We ran r²SCAN on monoclinic TlSbF4 (space group No. 5) and found that its V/N is 19.5 Å³/atom. Experimentally, TlSbF4 (P21/c) has a volume of 18.04 Å³/atom (diffraction).
We ran r2SCAN+D3(BJ)-ATM on trigonal MgHg2Zn3O6 (space group No. 156) and found that its formation energy is -1.34 eV atom⁻¹.